First-principles data

Within LDA, the yttrium arsenide Y3As2 in R-3m, rhombohedral is found to have a calculated band-gap energy of 0.00 eV.
Within HSE06, Ir2Cu3Al3 intermetallic in P-62m, hexagonal is found to have a calculated band-gap energy of 0.00 eV.
Within HSE06, the magnesium titanium selenide Mg2TiSe4 in Fd-3m, cubic (P = 1.5 GPa) is found to have a calculated band-gap energy of 2.23 eV.
Within BEEF-vdW, CdP2 in P63/mmc is found to have a calculated band-gap energy of 0.00 eV. In experiments on CdP2 (P43212), the band gap is 2.06 eV (single crystal, 300 K).
Ge2O8SiSn in P-4, tetragonal was studied in HISS, where its calculated band-gap energy equals 6.47 eV.
Within HSE06, In2S2Se in Cc, monoclinic is found to have a calculated band-gap energy of 2.11 eV.
Within HSE12s, Sc2Ni2Si in Immm (-0.75% biaxial strain in the (001) plane) is found to have a calculated band-gap energy of 0.00 eV.
BrFrI2Rb2 in Cm, monoclinic was studied in HSE06, where its calculated band-gap energy equals 4.65 eV.